First-principles data

ordered NiGe0.25Si0.75 (Pm) by GFN1-xTB (tight binding) (remark: doubtful: it relaxed to a cell whose proportions differ from the given one's by over 8%) => average volume per atom 13.8 Å³ per atom
indium aluminum nitride In2AlN3 (P3m1) by PET-OMAD-S (machine-learned potential) => average volume per atom 13.8 Å³ per atom
sodium lithium barium arsenide NaLiBa2As2 (P-62m), (10-10) biaxial strain, ε = -1.5% by CHGNet 0.3.0 (machine-learned potential) => average volume per atom 28.9 Å³ per atom
indium gold antimonide InAu2Sb3 (P3m1) by PET-OMAD-S (machine-learned potential) => average volume per atom 30.2 Å³ per atom
ruthenium nickel silicide RuNiSi2 (P4/mmm) by PET-OMat-S (machine-learned potential) => average volume per atom 12.0 Å³ per atom
AlTaO4 (aluminum tantalate) (I-4m2) by GGA-PBE => average volume per atom 11.8 Å³ per atom; vs lab value: AlTaO4 (C2/m): volume = 11.73 Å³/atom (diffraction)
Cu2O (cuprous oxide) (Pn-3m), (111) biaxial strain, ε = +1.2% by SevenNet-0+D3(BJ) (machine-learned potential) => average volume per atom 12.6 Å³ per atom; vs lab value: unstrained Cu2O (Pn-3m): volume = 12.96 Å³/atom (diffraction)
RuPtPdNi intermetallic (Pmmm) by GGA-PBEsol => average volume per atom 13.4 Å³ per atom